ScCrO$_{4}$ (Cmcm, #63) | r2SCAN | volume: 13.0 Å³ per atom
AlB2-type TaB$_{2}$ | PBEsol | bulk modulus: 319 GPa [observed: bulk modulus = 336.3 GPa (AlB2-type hexagonal, powder, equation of state from high-pressure X-ray diffraction)]
Ca3Sn2O7 (I4/mmm) | r2SCAN | density: 4.866 g/cm³ | mean distance to the nearest neighbour: 2.108 Å | lattice constant a: 4.017 Å | lattice constant c: 19.87 Å | mean distance from the Sn site to its 6 nearest neighbours: 2.013 Å
ReRuFeAl (F$\bar{4}$3m, #216) | LDA | formation energy: -0.10 eV per atom
Ta$_{5}$V$_{3}$N$_{8}$ (Amm2, #38) | r2SCAN | bulk modulus: 348 GPa
MgCo$_{2}$Ge (P4/mmm, #123) | MACE-MPA-0 (machine-learned potential) (remark: without LO-TO splitting) | highest zone-center phonon frequency: 341 cm⁻¹
Cr4TiC5 (R-3m) | r2SCAN | net magnetic moment: 0.72 μB per atom
Ga2AlPAs2 (Imm2), -3% biaxial strain in the (010) plane, other dimensions held | PBEsol (remark: doubtful) | mean electronic relative permittivity: 10.91 | long-wavelength refractive index (mean over directions): 3.303
beta-GeS2 (P21/c) | LDA | lowest optical phonon at the zone centre (negative if imaginary): 25.00 cm⁻¹
S (R$\bar{3}$m, #166) | HSE06+D3(BJ) | calculated band gap: 0.00 eV [observed: S (native sulfur, Fddd): band gap = 2.6 eV (approximate)]
TaCr$_{4}$Al$_{3}$ (P4/mmm, #123) | r2SCAN | volume: 14.3 Å³ per atom
Hg3Zn5S6Te2 (P3m1), +0.5% uniaxial strain along [0001] | r2SCAN | energy relative to the unstrained cell: 0.177 meV/atom | uniaxial stress, positive in tension: 0.466 GPa
Pd$_{5}$AuAgIn$_{5}$ (Cm, #8) | r2SCAN | shortest distance from Pd to its first shell of neighbours: 2.727 Å | longest distance from Pd to its first shell of neighbours: 2.883 Å
Sr$_{3}$Sc$_{4}$O$_{9}$ (R3, #146) | r2SCAN (remark: doubtful) | hole mass (harmonic mean over directions): 3.435 m_e
GaAl4P2As3 (R3m) | HSE06 | calculated band gap: 1.95 eV
TeAsI (P21/m) | HSE06+D3 | bulk modulus: 15 GPa
Nb$_{2}$WHfO$_{8}$ (Cmmm, #65), on the lattice of Nb2WTiO8 | PBEsol | density of states within about 0.4 eV of the Fermi level: 0.417 states/eV per atom
Nb6MoCo (Pmmm) | r2SCAN | volume: 16.7 Å³ per atom
BaPdP2 (Cmcm) | r2SCAN | volume: 21.3 Å³ per atom
In$_{2}$Se (Pnnm, #58) | HSE06 | density of states within about 0.4 eV of the Fermi level: 0.250 states/eV per atom
TaRh (P4/nmm, #129) | HSE06 | density of states within about 0.2 eV of the Fermi level: 0.571 states/eV per atom | mean Fermi velocity: 5.644 10⁵ m/s
Co4Ga3Ge (R-3m) | HSE06 (remark: doubtful) | volume: 11.8 Å³ per atom
PbS (R3m, #160) | rVV10 | hole mass (harmonic mean over directions): 0.593 m_e [observed: PbS (Fm-3m): hole mass = 0.1 m_e (approximate)]
La2AuAgSi2 (P-6m2) | HSE06 | calculated band gap: 0.00 eV
ordered Zr$_{0.75}$Ti$_{0.25}$As (P3m1, #156), at 5 GPa | r2SCAN | lattice constant a: 3.735 Å | lattice constant c: 12.56 Å | density: 6.799 g/cm³ | mean distance to the nearest neighbour: 2.625 Å | shortest distance from As to its first shell of neighbours: 2.516 Å | longest distance from As to its first shell of neighbours: 2.755 Å
BaOsGeO$_{6}$ (P$\bar{3}$1m, #162) | TM (remark: doubtful: it includes the strain energy of another functional's geometry) | energy relative to the P312 order: 133.5 meV/atom
Co3Pt5 (P4/mmm) | BEEF-vdW | net magnetic moment: 0.97 μB per atom
RbMgNaTe$_{2}$ (I$\bar{4}$m2, #119) | PET-MAD-S 1.6 (machine-learned potential) | volume: 34.8 Å³ per atom
Mg3TaAu4 (P4/mmm) | HSE06 | lowest optical phonon at the zone centre (negative if imaginary): 45.02 cm⁻¹
LaCdIn$_{5}$ (P4/mmm, #123) | SevenNet-0 (machine-learned potential) | elastic constant C44: 12.45 GPa | Poisson's ratio (Hill average): 0.388 | longitudinal speed of sound in a polycrystal: 2.642 km/s | transverse speed of sound in a polycrystal: 1.130 km/s | elastic Debye temperature: 125.9 K
TiPdGe (Pnma, #62), -1.5% biaxial strain in the (100) plane | MACE-MPA-0 (machine-learned potential) | energy relative to the unstrained cell: 5.384 meV/atom | mean in-plane stress, positive in tension: -3.739 GPa
CuCd$_{2}$InS$_{4}$ (Cm, #8) | HSE12 | calculated smallest direct gap: 1.504 eV | median energy of the optical transitions: 6.857 eV